Simulation summary

Within PBEsol, AlRu2Lu3 in P4/mmm (-3.6% biaxial strain in the (001) plane, other dimensions held) is found to have a calculated Eg of 0.00 eV.
Ge3Se2S in Amm2 (-1.6% biaxial strain in the (001) plane) was studied in r²SCAN+rVV10, where its calculated Eg equals 0.00 eV.
Hf5ScRh4 in P4/mmm was studied in PBEsol, where its formation energy per atom equals -0.66 eV per atom.
HgCd5S3Te3 in Cm (-0.8% biaxial strain in the (001) plane) was studied in HSE06, where its calculated Eg equals 1.08 eV.
B4NP2Sb in Pmm2 was studied in r2SCAN, where its mean atomic volume equals 11.6 A^3/atom.
Sn4Cu2Pd in C2/m was studied in vdW-DF-cx (remark: doubtful: it includes the strain energy of another functional's geometry), where its formation energy per atom equals -0.15 eV per atom.
Within HSE06, Pb4CdS4Se in R3m is found to have a mean atomic volume of 25.7 A^3/atom.
Within MACE-MPA-0 (machine-learned potential), Li in Im-3m is found to have a mean atomic volume of 20.2 A^3/atom. Experimentally, it has a volume of 21.05 Å³/atom (20 K, diffraction).
CdLi2Te2 in P21/m was studied in vdW-DF3-opt1, where its conduction-band effective mass equals 0.30 m_e.
Bi3In3Au in I4mm was studied in PET-OMAD-S (machine-learned potential) (remark: doubtful: it relaxed to a cell whose proportions differ from the given one's by over 8%), where its formation energy per atom equals 0.01 eV per atom.
BiMoF6 in R-3 was studied in WC (remark: doubtful: it includes the strain energy of another functional's geometry), where its formation energy per atom equals -2.28 eV per atom.
NiMo2Nb in R-3m was studied in r2SCAN, where its calculated Eg equals 0.00 eV.
BiIn2LaSe4 in P2/m (-1.2% biaxial strain in the (010) plane) was studied in HSE06 (remark: doubtful: the gap is so narrow that the bands may be crossed or inverted), where its calculated minimum vertical band gap equals 0.762 eV.
SbS2H in R3m was studied in LDA (remark: without LO-TO splitting), where its maximum zone-center phonon frequency (no LO-TO splitting) equals 620 cm^-1.
Within SevenNet-0+D3(BJ) (machine-learned potential), Hf4O4TeS3 in I4mm is found to have a mean atomic volume of 15.8 A^3/atom.
K2UBr6 in Fm-3m was studied in PBEsol, where its formation energy per atom equals -1.60 eV per atom.
Within vdW-DF-C09, FeCo3Ni4 in Immm is found to have a net spin moment of 1.25 μB/atom.
Within SCAN, AgAu4La in F-43m (remark: doubtful: it includes the strain energy of another functional's geometry) is found to have a formation energy per atom of -0.56 eV per atom.
Within RPA@r²SCAN, TaZr4C4 in I4/m is found to have a formation energy per atom of -0.86 eV per atom.
Zn3IrTa4 in Pmmm was studied in r2SCAN, where its mean atomic volume equals 15.8 A^3/atom.
Al5Cu2Ni2Rh in P4mm (-0.5% biaxial strain in the (001) plane) was studied in r²SCAN+SOC, where its mean atomic volume equals 12.5 A^3/atom.
Within PBEsol+SOC, ZnPt4Mn in P4/mmm (remark: not the ground state) is found to have a density of electronic states g(E) within roughly 0.2 eV on either side of the Fermi level of 0.755 states/eV per atom, a maximum atom-resolved spin moment of 3.459 Bohr magnetons and a largest absolute orbital contribution to an atom's magnetic moment of 0.066 Bohr magnetons.
ZrNaPO5 in C2/c (+3.6% biaxial strain in the (001) plane) was studied in HSE06 (remark: doubtful), where its optical constant k at λ = 193 nm equals 0.237.
CoMn2Si3 in Cmmm was studied in PBEsol (remark: not the ground state), where its mean atomic volume equals 13.0 A^3/atom.
tetragonal TiSrO3 (+1.5% biaxial strain in the (110) plane) was studied in WC, where its E(ε) − E(0) equals 6.286 meV/atom and its mean biaxial stress (tension positive) equals 5.530 GPa.
GaNiRhLi in F-43m was studied in LDA, where its formation energy per atom equals -0.49 eV per atom.
Within MACE-MPA-0 (machine-learned potential), Cr2NiScO6 in R3 (remark: not the ground state) is found to have a lowest ω_opt(Γ) (< 0 if imaginary) of 192.6 cm^-1.
Within PET-OMAD-S (machine-learned potential), ordered AgAl0.5Ga0.5Se2 in I-4 is found to have an incompressibility of 58 GPa.
Within PBEsol, InScO3 in P2/m is found to have a calculated Eg of 1.46 eV.
Within r2SCAN, Sn3PtS7Te in R3m is found to have a mean atomic volume of 24.4 A^3/atom.
WTiAg2O6 in R3 (on the lattice of Ag2HfWO6) was studied in HSE06, where its average distance from each atom to its closest neighbor equals 1.981 Å and its mean distance between the titanium site and the 6 closest atoms equals 2.016 Å.
Within HSE06, Ga5In2P3As4 in R3m (at 3 GPa) is found to have a calculated Eg of 1.24 eV.